Simulation summary

compound  symmetry  system  functional  remark  result  experiment
YNbO4  P2/c  (001) surface, 10.5 Å film  PBE0@PBE  -  calculated band-gap energy 6.26 eV  bulk YNbO4 (C2/c): optical gap 4.3 eV (luminescence excitation spectrum)
cubic ZrN  -  N-site S (S_N), 1 in 16  r²SCAN  -  DOS near E_F (about ±0.4 eV) 0.321 states/eV per atom  -
Sc2Pt  Pnma  -  revPBE  -  DOS near E_F (about ±0.4 eV) 1.012 states/eV per atom  -
HfOS  P213  (001)-oriented surface, 11.3 Å film  PW91  -  E_vac − E_VBM 5.07 eV  -
rock-salt PbSe  Fm-3m  (001)-oriented surface, 15.4 Å film  WC  -  E_vac − E_VBM 4.42 eV  -
GaAl2P3  P3m1  (11-20)-oriented surface, 3.9 Å film  GGA-PBE  -  conduction band minimum below the vacuum level 3.78 eV  -
LuAlTa2O8  Immm  -  PW91  -  directionally averaged hole effective mass (harmonic mean) 1.313 m_0  -
GeSc2Te4  I-4m2  (100)-oriented surface, 14.6 Å film  HSE  -  conduction band minimum below the vacuum level 3.92 eV  -
WMoS4  -  isolated sheet  rSCAN  -  E_vac − E_VBM 6.01 eV  -
In2Al3As5  R3m  -  GGA-PBEsol  -  a-axis lattice constant 4.129 Å; length of lattice vector c 50.66 Å  -
HfSn4S10  C2/m  isolated sheet, 2 layers  DFT-LDA  doubtful: it includes the strain energy of another functional's geometry  energy of cleavage 0.45 J/m^2  -
Nb4CoSi  P4/mcc  Si-site Al (Al_Si), 1 in 4  GGA-PBEsol  -  DOS near E_F (about ±0.4 eV) 0.916 states/eV per atom  -
cubic BaSnO3  Pm-3m  -  WC  -  mean atomic volume 14.0 A^3/atom  volume 13.87 Å³/atom (diffraction)
GaBAs2  R3m  (11-20) surface, 3.7 Å film  DFT-LDA  -  E_vac − E_VBM 5.56 eV  -
CsRb  P4/mmm  (100) surface, 17.4 Å film  GGA-PBE  -  γ_surf 0.08 J/m^2  -
CsFeS2  Imm2  S-site P (P_S) (6-fold site), 1 in 16  r²SCAN  -  ΔE_sub 2.30 eV  -
C54 TiSi2  -  (100)-oriented surface, 7.1 Å film  WC  -  DOS near E_F (about ±0.2 eV) 0.631 states/eV per atom  -
NbZr3O8  Pmm2  -  GGA-PBE  -  a-axis lattice constant 3.609 Å; unit-cell parameter b 7.213 Å; length of lattice vector c 5.245 Å  -
LuCuS2  P3m1  (11-20)-oriented surface, 3.8 Å film  GGA-PBE  doubtful: it includes the strain energy of another functional's geometry  γ_surf 0.60 J/m^2  -
TaSiC2  P63mc  -  MACE-MPA-0 (machine-learned potential)  -  E_form 0.04 eV atom⁻¹  -
3R-NbS2  -  isolated sheet, 4 layers  r²SCAN+D3(BJ)  -  energy of cleavage 0.47 J/m^2  -
R8 Ge  R-3  neutral vacancy (V_Ge) (site 1 of 2), under +1% of biaxial strain in the (0001) plane, 32-atom cell, from the pure elements  GFN1-xTB (tight binding)  doubtful: it includes the strain energy of another functional's geometry  defect formation energy 0.60 eV  -
YCI  C2/m  -  GGA-PBEsol  -  DOS near E_F (about ±0.2 eV) 0.277 states/eV per atom  -
Cd4S3Se  R-3m  S-site As (As_S) (site 2 of 2), 1 in 12  GGA-PBE  doubtful: it includes the strain energy of another functional's geometry  ΔE_sub 1.98 eV  -
Al2AsSb  P1  -  GGA-PBE  -  calculated max. energy gap near E_F 0.525 eV; calculated energy separation between the highest filled and lowest empty states 0.525 eV  -
Ca2AuN  P21/m  neutral Ca vacancy (4-fold site), 32-atom cell, from the pure elements  r²SCAN  doubtful: it includes the strain energy of another functional's geometry  defect formation energy 4.67 eV  -
GeSi7  Pm  -  GGA-PBE  -  Ge–neighbour distance averaged over the 4 closest atoms 2.416 Å  -
MoCoSi  F-43m  (110)-oriented surface, 3.9 Å film  GGA-PBE  -  magnetic moment 0.07 μ_B/atom  -
CsCl-type LiAg  Pm-3m  (110) surface, 13.5 Å film  rSCAN  doubtful: it includes the strain energy of another functional's geometry  γ_surf 0.64 J/m^2  -
GaAlP2  P3m1  (11-20)-oriented surface, 5.8 Å film  DFT-LDA  -  E_vac − E_VBM 5.91 eV  -
IrPt4  I4/m  -  MACE-MPA-0 (machine-learned potential)  -  Hill shear modulus 76.70 GPa; E_Hill 210.3 GPa; elastic constant C11 359.1 GPa; elastic constant C12 217.9 GPa; elastic constant C13 234.2 GPa; elastic constant C33 349.8 GPa  -
Sr3CaSe4  Pm-3m  -  HSE06@PBE  -  calculated band-gap energy 3.08 eV  -